PBEsol run on CaF2 (Fm-3m) finished: theoretical lowest direct band-gap energy E_dir = 7.564 eV [experiment: smallest direct gap = 11.7 eV (fluorite, single crystal, Γ15-Γ1 interband transition, above exciton peak, reflection spectra)]
r2SCAN run on Ag2 Ge1 Li4 Zn1 (R3m) finished: near-Fermi-level density of states (DOS, window half-width ≈ 0.2 eV) = 0.240 states/eV per atom
PBE run on Al1 Li1 O8 W2 (P2), biaxial ε_∥ = -2.25%, (100) plane finished: length of lattice vector a = 4.665 Å, lattice parameter b = 5.527 Å, unit-cell parameter c = 4.788 Å, theoretical density = 7.123 g/cm³, mean nearest-neighbour distance = 1.865 Å, shortest O nearest-neighbour distance = 1.811 Å
PBEsol run on Ge1 Si5 (Imm2) finished: longest Ge–X distance (X = first-shell neighbor) = 2.408 Å
rSCAN run on CdI2, sheet finished: theoretical VBM–CBM gap = 2.92 eV
GLLB-SC run on As4 S3 Se3, nanosheet finished: theoretical VBM–CBM gap = 3.00 eV
GFN1-xTB (tight binding) run on Al3 As5 Ga3 N1 (Pm), +2.4% [001] uniaxial strain finished: ΔE vs. the undeformed cell = 3.187 meV/atom, longitudinal stress in uniaxial tension (+) or compression (−) = 2.028 GPa
rev-vdW-DF2 run on 3R-tungsten disulfide, biaxial ε_∥ = +1%, (10-10) plane finished: ΔE vs. the undeformed cell = 1.463 meV/atom, average in-plane stress (σ_xx + σ_yy)/2 (tensile > 0) = 1.400 GPa
rVV10 run on 2H-niobium ditelluride finished: incompressibility = 37 GPa
PBEsol run on WMoO6 (P4mm), -2.4% biaxial strain in the (001) plane finished: atomic volume = 13.7 Å³/atom
PBE run on Nb1 Ru1 (P-6m2) finished: near-Fermi-level density of states (DOS, window half-width ≈ 0.2 eV) = 1.138 states/eV per atom, average Fermi velocity = 4.134 10⁵ m/s
r2SCAN+D3(BJ) run on barium disilicide (P6/mmm) finished: atomic volume = 24.8 Å³/atom [experiment: volume = 26.87 Å³/atom (diffraction)]